DFT results

Task: estimate the LDA result for Ru<sub>2</sub>HfGe (P4/mmm, #123).
Answer: average volume per atom 14.4 Å³ per atom

Q: What does HSE06+D3(BJ) give for 1T-TaTe<sub>2</sub> (P-3m1, #164)?
A: The average volume per atom is 24.4 Å³ per atom.
In experiments on TaTe2 (C2/m), the volume is 26.32 Å³/atom (diffraction).

Q: What does PBEsol give for L12 Pt3In (Pm-3m) (+0.75% uniaxial strain along [111])?
A: The average volume per atom is 16.0 Å³ per atom.
Experimentally, unstrained Pt3In (Pm-3m) has a volume of 15.86 Å³/atom (diffraction).

Q: What does PBEsol give for Cu<sub>2</sub>WNbTa<sub>2</sub> (Cmmm, #65)?
A: The average volume per atom is 15.4 Å³ per atom.

Q: What does optPBE-vdW give for AuAgBaS<sub>2</sub> (Cmme, #67)?
A: The average volume per atom is 23.9 Å³ per atom.

Task: estimate the r2SCAN result for AlGaSrS<sub>4</sub> (P4/nbm, #125).
Answer: average volume per atom 23.8 Å³ per atom

Q: What does PBEsol give for TiNiAs (P63/mmc)?
A: The average volume per atom is 13.6 Å³ per atom.

Q: What does r2SCAN give for Cs<sub>3</sub>Fr<sub>3</sub>H<sub>2</sub>Cl<sub>4</sub> (C2/m, #12)?
A: The average volume per atom is 41.0 Å³ per atom.

Task: estimate the PBEsol result for CoVGe (P6<sub>3</sub>/mmc, #194) (-0.8% biaxial strain in the (0001) plane).
Answer: average volume per atom 12.0 Å³ per atom

Task: estimate the PBEsol result for tetragonal InNiRh2B (No. 123).
Answer: average volume per atom 13.0 Å³ per atom

Task: estimate the r2SCAN result for Ga<sub>3</sub>In<sub>2</sub>As<sub>4</sub>Sb (R3m, #160) (+2% biaxial strain in the (0001) plane).
Answer: average volume per atom 27.1 Å³ per atom

Q: What does MS0 give for SnCo3Ge2 (P6/mmm)?
A: The average volume per atom is 14.0 Å³ per atom.

Task: estimate the r2SCAN result for Na2NiO2 (P-3m1).
Answer: average volume per atom 14.3 Å³ per atom
As measured, Na2NiO2 (Cmc21) has a volume of 11.84 Å³/atom (diffraction).

Task: estimate the AM05 result for Al<sub>2</sub>Se<sub>5</sub> (I4/m, #87) (+2% uniaxial strain along [100]).
Answer: average volume per atom 25.0 Å³ per atom

Task: estimate the optPBE-vdW result for ferroelectric orthorhombic HfO<sub>2</sub> (+0.5% uniaxial strain along [100]).
Answer: average volume per atom 11.3 Å³ per atom
When unstrained HfO2 (P21/c) is measured, the volume is 11.53 Å³/atom (diffraction).

Q: What does r2SCAN give for Ag2CdZn3Ga2S8 (P1)?
A: The average volume per atom is 21.2 Å³ per atom.

Task: estimate the PBEsol result for AlB<sub>2</sub>N<sub>3</sub> (Imm2, #44) (-1% biaxial strain in the (010) plane).
Answer: average volume per atom 7.1 Å³ per atom

Task: estimate the PBEsol result for Au<sub>4</sub>AgSr<sub>2</sub>Sb<sub>3</sub> (P-4m2, #115).
Answer: average volume per atom 24.1 Å³ per atom

Task: estimate the PET-OMat-S (machine-learned potential) result for CuLuSe<sub>2</sub> (Pnma, #62).
Answer: average volume per atom 22.6 Å³ per atom

Q: What does r2SCAN give for Al<sub>4</sub>AgMg (C2/m, #12) (+0.8% biaxial strain in the (001) plane)?
A: The average volume per atom is 17.2 Å³ per atom.

Q: What does r²SCAN+rVV10+SOC give for SbS2 (C2/m) (+0.5% biaxial strain in the (001) plane)?
A: The average volume per atom is 23.5 Å³ per atom.

Task: estimate the PET-OMAD-S (machine-learned potential) result for TaAl (Cmcm).
Answer: average volume per atom 16.3 Å³ per atom

Task: estimate the PBEsol result for AlIn<sub>3</sub>P<sub>2</sub>As<sub>2</sub> (Amm2, #38) (+1% uniaxial strain along [001]).
Answer: average volume per atom 25.4 Å³ per atom

Task: estimate the HSE06 result for InAg<sub>5</sub> (C2/m, #12).
Answer: average volume per atom 18.4 Å³ per atom

Q: What does MACE-MPA-0 (machine-learned potential) give for Al<sub>3</sub>BN<sub>2</sub>P<sub>2</sub> (P-4m2, #115)?
A: The average volume per atom is 13.1 Å³ per atom.

Q: What does r2SCAN give for Pt5InAs (P4/mmm)?
A: The average volume per atom is 16.4 Å³ per atom.

Task: estimate the r2SCAN result for SnCaCu<sub>2</sub>Se<sub>3</sub>S (Cm, #8).
Answer: average volume per atom 24.8 Å³ per atom

Q: What does r2SCAN give for KRbSe (F-43m, #216)?
A: The average volume per atom is 40.8 Å³ per atom.

Q: What does PBEsol give for zinc-blende SiGe (F-43m) (at 4.5 GPa)?
A: The average volume per atom is 20.2 Å³ per atom.

Task: estimate the HISS result for RhTi<sub>2</sub> (I4/mmm, #139).
Answer: average volume per atom 14.9 Å³ per atom

Task: estimate the HSE06 result for NiAuSn2 (P-3m1).
Answer: average volume per atom 19.4 Å³ per atom

Q: What does r²SCAN+rVV10 give for Cs3AuBr2 (I4/mmm)?
A: The average volume per atom is 46.6 Å³ per atom.